Benchmark for PdBi2 (I4/mmm)

Debye temperature
- calculated, DFT-PBEsol: 147.3 K
- calculated, PET-OMAD-S (machine-learned potential): 127 K
- calculated, r2SCAN+rVV10: 136.5 K
- calculated, DFT-r2SCAN: 125.8 K
- calculated, PBE+D3(BJ): 158.6 K
- calculated, optB88-vdW: 122.5 K
- expt.: 138 K (tetragonal beta phase, single crystal, calorimetric, relaxation calorimetry)

Superconducting temperature
- calculated, isotropic Eliashberg theory in PBEsol: 2.8 K
- calculated, anisotropic Eliashberg theory in r2SCAN: 4.6 K
- calculated, Eliashberg theory (on r2SCAN's linear response, with PBEsol's spin-orbit correction), by isotropic Eliashberg theory: 6.5 K
- calculated, anisotropic Eliashberg theory in PBEsol: 2.9 K
- calculated, isotropic Eliashberg theory in r2SCAN: 4.5 K
- expt.: 5.1 K (β, single crystal, electrical resistivity)
- expt.: 5.4 K (by resistivity and magnetisation, on a single crystal)
- expt.: 5 K (β, single crystal, electrical resistivity)

Volume
- calculated, PET-OMat-S (machine-learned potential): 25.69 Å³/atom
- calculated, PET-OMAD-S (machine-learned potential): 24.04 Å³/atom
- calculated, DFT-PBE: 25.49 Å³/atom
- calculated, vdW-DF-C09: 24.6 Å³/atom
- calculated, DFT-r2SCAN: 25.24 Å³/atom
- calculated, DFT-HSE06: 24.68 Å³/atom
- calculated, DFT (LDA): 23.48 Å³/atom
- calculated, r2SCAN+rVV10: 24.61 Å³/atom
- calculated, rev-vdW-DF2: 24.81 Å³/atom
- calculated, r2SCAN-L: 25.5 Å³/atom
- calculated, optB86b-vdW: 24.69 Å³/atom
- calculated, MACE-MPA-0 (machine-learned potential): 25.5 Å³/atom
- calculated, DFT-PBEsol: 24.09 Å³/atom
- calculated, optB88-vdW: 25.88 Å³/atom
- expt.: 24.46 Å³/atom (diffraction)